Mg3VO4 in P2/c, #13, (100)-plane biaxial strain: -1.2% / r2SCAN / largest atomic spin magnetic moment: 2.265 μ_B / energy difference ΔE with respect to the unstrained lattice: 3.256 meV atom⁻¹ / average in-plane stress (tensile positive): -4.683 GPa
SrVF6 in R-3m, #166, (11-20)-plane biaxial strain: +1% / LDA+U / largest atomic spin magnetic moment: 0.938 μ_B
BaMn2Bi2 in I4/mmm, at 1 GPa / BEEF-vdW / largest atomic spin magnetic moment: 3.933 μ_B; vs lab value: BaMn2Bi2 (I4/mmm): ordered moment 3.83 μB (for Mn, at 4 K, by neutron diffraction, on a single crystal)
MgFeO4 in Pnc2 / r2SCAN+SOC / largest atomic spin magnetic moment: 2.248 μ_B / highest atom-resolved orbital moment mL in absolute value: 0.002 μ_B
AgFeO2 in I-42d, #122 / AM05 / largest atomic spin magnetic moment: 3.499 μ_B
NiC2N2SeS in Cm, #8, uniaxial strain ∥ [010]: +3% / r2SCAN+rVV10 / largest atomic spin magnetic moment: 1.470 μ_B / energy difference ΔE with respect to the unstrained lattice: 1.951 meV atom⁻¹ / σ_uniaxial (tensile > 0): 1.236 GPa
La2GaFeO6 in R-3, #148 / optB88-vdW+SOC (remark: not the ground state) / largest atomic spin magnetic moment: 3.932 μ_B / highest atom-resolved orbital moment mL in absolute value: 0.021 μ_B
LiRuF6 in R-3, #148 / TASK / largest atomic spin magnetic moment: 2.270 μ_B
YCrF6 in R-3, #148, (0001)-plane biaxial strain: -3% / HSE06 / largest atomic spin magnetic moment: 2.578 μ_B / energy difference ΔE with respect to the unstrained lattice: 2.290 meV atom⁻¹ / average in-plane stress (tensile positive): -0.567 GPa
CaMnF6 in R-3, +0.5% biaxial strain in the (0001) plane / HISS / largest atomic spin magnetic moment: 2.653 μ_B
Li2VI3F in Immm, #71 / HSEsol / largest atomic spin magnetic moment: 2.320 μ_B
NaMoAl2F6 in Fm-3m, #225, fixed NaMoTl2F6 cell / r2SCAN+rVV10 / largest atomic spin magnetic moment: 1.952 μ_B
FrFeF6 in R-3m, #166 / LDA / largest atomic spin magnetic moment: 2.236 μ_B
VGaF6 in R-3, #148, fixed NiGaF6 cell / WC / largest atomic spin magnetic moment: 1.819 μ_B
Rb2VCl3F in Immm, #71 / PBEsol+U (remark: not the ground state) / largest atomic spin magnetic moment: 2.704 μ_B
Mn2HgSeTe2 in Cm, #8 / r2SCAN+rVV10 (remark: not the ground state) / largest atomic spin magnetic moment: 4.550 μ_B
Fe5CoTe6 in R-3, #148 / r2SCAN / largest atomic spin magnetic moment: 3.036 μ_B / E_mix (ref. CoTe and FeTe, both P63/mmc): -20.81 meV atom⁻¹
Li3RhO4 in Cmmm, -2% biaxial strain in the (010) plane / PBEsol+SOC / largest atomic spin magnetic moment: 0.910 μ_B / highest atom-resolved orbital moment mL in absolute value: 0.021 μ_B
Cu3As2O8 in P-1, #2 / MS0 (remark: not the ground state) / largest atomic spin magnetic moment: 0.746 μ_B
SrVZnF6 in P312, #149 / r2SCAN / largest atomic spin magnetic moment: 2.430 μ_B
Cu4Fe2SiGeS8 in Pm / BEEF-vdW / largest atomic spin magnetic moment: 3.242 μ_B
MnTe in Cmc21, #36, uniaxial strain ∥ [100]: +1.6% / LMBJ / largest atomic spin magnetic moment: 4.070 μ_B; vs lab value: unstrained MnTe (NiAs type, P63/mmc): ordered moment 5 μB (for Mn)
CrRu2Si in R-3m, #166 / LDA / largest atomic spin magnetic moment: 1.948 μ_B
Cu2CoGeSe4 in I-42m, #121 / PBEsol / largest atomic spin magnetic moment: 1.787 μ_B
Y2TiInN in P4/mmm, #123 / HSE12s / largest atomic spin magnetic moment: 1.020 μ_B
V3GaO8 in Cm, #8, uniaxial strain ∥ [010]: -3.6% / optB88-vdW / largest atomic spin magnetic moment: 1.248 μ_B
Rb2VF4 in I4/mmm, #139, ε_biax = +1% in the (001) plane, all other strains zero / EV93 / largest atomic spin magnetic moment: 2.696 μ_B
AgCuAsO4 in I-4, +4.5% shear strain between [100] and [001] / r2SCAN / largest atomic spin magnetic moment: 0.660 μ_B / energy difference ΔE with respect to the unstrained lattice: 1.866 meV atom⁻¹ / shear stress: 0.985 GPa
CuC4N2H4Cl2 in C2/m, #12, external pressure of 6 GPa / PBEsol+D3(BJ) / largest atomic spin magnetic moment: 0.517 μ_B
InGeCrF6 in P3, #143, uniaxially strained by +1.5% along [11-20], zero transverse strain / r2SCAN+rVV10 / largest atomic spin magnetic moment: 2.515 μ_B
Li2CrOCl5 in Cm, #8 / mTASK / largest atomic spin magnetic moment: 1.674 μ_B
GdNbO4 in I41/amd, #141 / SOGGA / largest atomic spin magnetic moment: 6.789 μ_B